Task: estimate the HSEsol result for MnP-type CoP.
Answer: net magnetization 0.16 μB/atom

Task: estimate the optB86b-vdW result for ICl [P21/c, #14].
Answer: computed smallest direct band-gap energy Eg,dir 1.65 eV

Task: estimate the DFT (r2SCAN) result for K2SO4 [Pnma].
Answer: lattice parameter along the a axis 7.452 Å, b-axis lattice constant 5.736 Å and unit-cell edge length c 10.034 Å
Experimentally, it has a = 7.476, b = 5.763, c = 10.071 Å (diffraction, on the paper's own axes).

Q: What does QSGW with the vertex give for BaSnS2 [P21/c] (on the r2SCAN+rVV10 structure)?
A: The computed smallest direct band-gap energy Eg,dir is 3.08 eV.
Experiment gives BaSnS2 (P21/c) a band gap of 2.4 eV (monoclinic).